Simulation summary

We ran PBE+SOC on the (110) NaPb surface (#123) (9.5 Å thick layer) (remark: doubtful: it includes the strain energy of another functional's geometry) and found that its surface formation energy is 0.3 J m-2.

When a neutral vacant P site (Va_P) in Al2NP (#156) (biaxial ε_∥ = -2%, (0001) plane in the ordered lattice's basis, cell size 36 atoms, μ_i at pure-element values) is calculated with SevenNet-l3i5 (machine-learned potential), the E_f is 1.2 eV.

When In2SeS (#186) is calculated with HSE06@PBE, the calculated bandgap energy is 1.2 eV.

When a neutral vacant P site (Va_P) in BP (#194) (supercell of 48 atoms, under phosphorus-rich conditions) is calculated with r2SCAN+rVV10, the E_f is 6.8 eV.

When the (110) 3C-GaP surface (15.4 Å thick layer) is calculated with PBE+D4 (remark: doubtful: it includes the strain energy of another functional's geometry), the surface formation energy is 1.1 J m-2. Measurements on it find a surface energy of 1.5 J/m² (single crystal, (110) face, indentation bend fracture).

We ran HSE06 on GeSiO4 (#82) (at a (001) biaxial strain of +2.25%) and found that its calculated max. energy gap near E_F is 6.477 eV and its calculated electronic gap between occupied and empty levels is 6.477 eV.

We ran PBE+D3(BJ) on β-PbO (Pbcm) and found that its CBM effective mass is 0.32 mₑ.

When the (11-20) BiSb surface (#160) (13.3 Å thick layer) is calculated with PBE (remark: doubtful: it includes the strain energy of another functional's geometry), the surface formation energy is 0.3 J m-2.

When the (11-20) Cu2SeBr surface (#160) (5.8 Å thick layer) is calculated with rSCAN, the electron work function is 5.9 eV.

We ran PBE0@PBE on the (110) surface of zinc-blende AlP (F-43m) (5.8 Å film) and found that its electron affinity is 4.7 eV.

When the (11-20) La2Al2I surface (#194) (8.7 Å thick layer) is calculated with PET-OMAD-S (machine-learned potential), the surface formation energy is 0.8 J m-2.

We ran SCAN on the (001) Sc3Al2N5 surface (#71) (15.2 Å thick layer) and found that its E_vac − E_VBM is 3.2 eV.

When Ga2TeSe (P-6m2) is calculated with HSE06@PBE, the calculated max. energy gap near E_F is 0.759 eV and the calculated electronic gap between occupied and empty levels is 0.759 eV. In experiments on GaTe0.5Se0.5 (alloy, monoclinic, C2/m), the band gap is 1.8 eV (nanostructure, photoluminescence).

When the (110) SnSi2 surface (#74) (d_slab = 9.7 Å, hydrogen termination) is calculated with LDA, the calculated bandgap energy is 1.1 eV.

When a (100)-oriented surface of lautite (CuAsS) (22.5 Å thick layer) is calculated with LDA, the electron work function is 4.5 eV.

When the (11-20) hcp Hf surface (4.8 Å thick layer) is calculated with r2SCAN, the density of states N(E) averaged over approximately E_F ± 0.2 eV is 0.838 states/eV per atom.

When a sheet of Bi3Se4 (R-3m) (1 layer) is calculated with PBE+D3(BJ), the formation enthalpy is -0.3 eV/atom.

When ZnNi3TiSiO8 (#160) is calculated with PBE, the largest on-site spin moment is 1.555 Bohr magnetons.

When In2ScAlN4 (P2/m) is calculated with PBE, the shear sound speed (polycrystalline) is 4.070 km/s and the Θ_D (elastic) is 595.6 K.

We ran r2SCAN on the (001) surface of moganite (SiO2) (C2/c) (13.7 Å film) and found that its electron affinity is 4.4 eV. When SiO2 (amorphous) is measured, the electron affinity is 0.9 eV (300 K, approximate).

When a neutral vacant N site (Va_N) (site 6 of 8) in In3Ga2Al3N8 (#156) (48-atom cell, μ_i = μ_i(pure element)) is calculated with LDA (remark: doubtful: it includes the strain energy of another functional's geometry), the E_f is 3.5 eV.

We ran PBEsol on PtNiAl2 (P21) and found that its formation enthalpy is -0.8 eV/atom.

We ran BLYP on the (010) TiVO4 surface (#65) (6.5 Å thick layer) and found that its magnetic moment is 0.2 Bohr magnetons per atom.

When the (100) alpha-Bi2O3 surface (10.8 Å thick layer) is calculated with r2SCAN, the calculated bandgap energy is 2.8 eV. When bulk Bi2O3 (α, P21/c) is measured, the band gap is 2.84 eV (powder).

When the (100) surface of orthorhombic ZnGeN2 (Pna21) (5.5 Å film) is calculated with PBE, the surface formation energy is 1.3 J m-2.

When Ti3Nb3Bi2 (#155) is calculated with PBEsol, the elastic modulus C33 is 177.1 GPa and the elastic modulus C44 is 46.66 GPa.

We ran PBE on the (010) ZrTiS4 surface (#11) (5.6 Å thick layer) and found that its calculated bandgap energy is 0.6 eV.

We ran PBEsol on LaLu5Al2O12 (#8) and found that its CBM effective mass is 0.39 mₑ.

When the (10-10) surface of wurtzite InAs (P63mc) (14.9 Å film) is calculated with HSE06+D3(BJ), the E_vac − E_VBM is 5.2 eV. Experimentally, InAs (F-43m) has an ionisation energy of 5.42 eV.

When an isolated sheet of In2Sb6Se6TeS5 is calculated with PBEsol (remark: doubtful), the electron affinity is 4.5 eV.

When the (010) surface of TiAl2 (Cmmm) (18.2 Å film) is calculated with r2SCAN, the density of states N(E) averaged over approximately E_F ± 0.2 eV is 0.424 states/eV per atom.

When Au substituting for Cd (next to 1 Se and 3 Te) in Cd2SeTe (R3m) (1 in 14) is calculated with r2SCAN, the lattice parameter a is 4.454 Å, the unit-cell parameter c is 22.11 Å, the average distance from the impurity site to the 4 nearest atoms is 2.677 Å and the relative change in mean atomic volume is -1.078 %.